When CaLa₄HgSe₈ [I-4] is calculated with PBE+D3(BJ), the theoretical minimum vertical band gap is 0.731 eV.
We ran HSEsol on CdHgSSe [R3m] (+2.4% uniaxial strain along [0001]) and found that its theoretical minimum vertical band gap is 0.622 eV.
We ran PBE+D3 on rock-salt NaCl (+3% uniaxial strain along [111], other dimensions held) and found that its theoretical minimum vertical band gap is 4.914 eV. As measured, unstrained NaCl (rock salt, Fm-3m) has a band gap of 8.75 eV (mostly low-temperature values).
When zinc-blende BeS [F-43m] (-3% uniaxial strain along [001], other dimensions held) is calculated with GW (G0W0 from LDA), the theoretical minimum vertical band gap is 7.249 eV.
We ran DFT-PBEsol on Sr₂ZrSnO₆ [Fm-3m] and found that its theoretical minimum vertical band gap is 4.170 eV.
When CdZn2S3 [P3m1] (-1.2% biaxial strain in the (0001) plane) is calculated with DFT-PBEsol, the theoretical minimum vertical band gap is 1.254 eV.
When La3AgSiS7 [P63] (-2.25% uniaxial strain along [0001], other dimensions held) is calculated with DFT-r2SCAN, the theoretical minimum vertical band gap is 2.351 eV.
We ran HSE06@PBE on CsHgBr3 [P63/mmc] and found that its theoretical minimum vertical band gap is 2.744 eV. In the lab, CsHgBr3 (trigonal noncentrosymmetric, P32) shows a band gap of 3.0 eV (powder, UV-vis diffuse reflectance).
We ran DFT-PBEsol on a nanosheet of PtSe₂ and found that its theoretical minimum vertical band gap is 1.542 eV.
We ran vdW-DF-C09 on Sc2Ge2Te5 [P-3m1] and found that its theoretical minimum vertical band gap is 0.743 eV.
When tetragonal PbTiO₃ is calculated with GW (G0W0 from PBE), the theoretical minimum vertical band gap is 3.699 eV.
We ran PBE0 on Zn6GaAl3O12 [Cm] (+2% uniaxial strain along [001], other dimensions held) and found that its theoretical minimum vertical band gap is 3.856 eV.
We ran vdW-DF-cx on FeSi-type RuSi [P2₁3] (+1.5% uniaxial strain along [111]) and found that its theoretical minimum vertical band gap is 0.289 eV. As measured, unstrained RuSi (P213) has a band gap of 0.31 eV (activated resistivity).
We ran HSEsol on KLaTi₂O₆ [Amm2] (at 4 GPa) and found that its theoretical minimum vertical band gap is 3.502 eV.
We ran HSE06@PBE on HfPtS₄ [P2/m] (-3% uniaxial strain along [001]) and found that its theoretical minimum vertical band gap is 1.658 eV.
We ran r2SCANh on Sr₂SeSO₆ [Pm] and found that its theoretical minimum vertical band gap is 5.032 eV.
We ran DFT-PBEsol on In₃AlGaP₅ [Cm] (on the lattice of In3AlGaAs5) and found that its theoretical minimum vertical band gap is 0.485 eV.
When chalcopyrite LiInTe₂ (+1.5% biaxial strain in the (001) plane) is calculated with LAK, the theoretical minimum vertical band gap is 2.025 eV. When unstrained LiInTe2 (chalcopyrite, I-42d) is measured, the band gap is 1.46 eV.
When willemite-II Si₃N₄ (+0.5% biaxial strain in the (111) plane) is calculated with GFN1-xTB (tight binding), the theoretical minimum vertical band gap is 5.056 eV. Experimentally, unstrained Si3N4 (γ, spinel, Fd-3m) has a band gap of 5.05 eV (direct).
When Y₂F₃Cl₃ [P-6m2] is calculated with DFT-PBE, the theoretical minimum vertical band gap is 4.220 eV.
We ran HSE06@PBE on PAsO₄ [Pnma] (-1% biaxial strain in the (100) plane) and found that its theoretical minimum vertical band gap is 6.523 eV.
When Sr₂ZrTiO₆ [P4/mmm] (on the lattice of Ba2ZrTiO6) is calculated with LAK, the theoretical minimum vertical band gap is 2.602 eV.
We ran GW (G0W0 from PBE) on LaYO₃ [P3m1] and found that its theoretical minimum vertical band gap is 6.179 eV.
We ran HSEsol on Pb2TiO4 [I4/mmm] and found that its theoretical minimum vertical band gap is 2.580 eV.
We ran DFT-PBEsol on WZ InP (+4.5% uniaxial strain along [0001]) and found that its theoretical minimum vertical band gap is 0.281 eV. When InP (P63mc) is measured, the band gap is 1.42 eV (nanostructure, 300 K, photoluminescence).
When Th₂CeO₆ [Immm] (+1.6% uniaxial strain along [001]) is calculated with r2SCANh, the theoretical minimum vertical band gap is 3.019 eV.
We ran DFT-PBE on Mg₃Cd₄S₂Se₅ [R3m] and found that its theoretical minimum vertical band gap is 0.895 eV.
We ran DFT-HSE06 on a nanosheet of La₂O₂Sb₂Se₃S (remark: doubtful: the gap is so narrow that the bands may be crossed or inverted) and found that its theoretical minimum vertical band gap is 0.059 eV.
When BiSbTe₃ [P3m1] (at 1 GPa) is calculated with r2SCAN+D3(BJ), the theoretical minimum vertical band gap is 0.336 eV.
We ran HSE06@PBE on GeSnO2 [P21/m] and found that its theoretical minimum vertical band gap is 2.638 eV.
When 2H-AlN (-2% biaxial strain in the (0001) plane) is calculated with DFT-HSE06, the theoretical minimum vertical band gap is 5.746 eV. In experiments on unstrained AlN (2H, P63mc), the band gap is 6.2 eV (300 K).
We ran DFT-HSE06 on rock-salt ScN [Fm-3m] and found that its theoretical minimum vertical band gap is 2.013 eV. Experiment gives it a smallest direct gap of 2.1 eV (rock-salt).